Task: estimate the PET-OMat-S (machine-learned potential) result for Ge2BiSbTe5 (Cm).
Answer: energy of formation -0.10 eV/atom

Task: estimate the GGA-PBE result for the (0001) surface of β-MoSi2 (P6222) (8.8 Å film).
Answer: work function 4.20 eV
In experiments on MoSi2 (I4/mmm), the work function is 4.5 eV.

Q: What does MACE-MPA-0 (machine-learned potential) give for a neutral vacancy on the sulfur sublattice in wurtzite MgS (biaxially strained by +1.6% in the (0001) plane, supercell of 36 atoms, sulfur-rich)?
A: The defect formation energy is 4.69 eV.

Q: What does GGA-PBEsol give for α′-FeCo?
A: The volume is 11.1 Å³/atom.
In experiments on it, the volume is 11.66 Å³/atom (diffraction).

Q: What does GGA-PBEsol give for the (100) facet of ordered Sc0.6In0.4N (No. 12) (18.4-Å-thick slab)?
A: The mean distance to the nearest neighbour is 2.187 Å, the distance between the film's outermost nuclei is 17.24 Å and the shortest distance between two atoms is 1.990 Å.

Task: estimate the HSE06@PBE result for SiO2 (No. 4).
Answer: calculated smallest direct gap 7.445 eV
In the lab, SiO2 (P42/mnm) shows an optical gap of 8.75 eV (single crystal, 290 K, optical absorption threshold).

Task: estimate the LDA result for the (11-20) surface of LiAlPI (R3m) (4.2 Å film) (remark: doubtful: the cells may differ in a second way, such as a distortion that only some of them made, so their differences needn't come from the stated change).
Answer: ionization energy 5.48 eV

Q: What does GGA-PBE give for a neutral Pd vacancy in Pd (Fm-3m) (27-atom cell) (remark: doubtful)?
A: The density of states within about 0.4 eV of the Fermi level is 1.638 states/eV per atom.

Q: What does rev-vdW-DF2 give for a neutral yttrium-on-lutetium antisite in LuYB4C4 (No. 83) (cell size N_atoms = 40)?
A: The density of states within about 0.4 eV of the Fermi level is 0.166 states/eV per atom.

Q: What does EAM (force field) give for the (010) facet of CuAgCo2 (No. 8) (6.5-Å-thick slab)?
A: The surface energy is 1.62 J/m2.

Q: What does GGA-PBEsol give for Ta8NbWC10 (P2/m)?
A: The calculated band gap is 0.00 eV.

Q: What does r²SCAN give for chlorine at the selenium position in a sheet of GePtS2Se2 (on 1 of 12 sublattice sites) (remark: doubtful: it includes the strain energy of another functional's geometry)?
A: The substitution energy is 0.24 eV.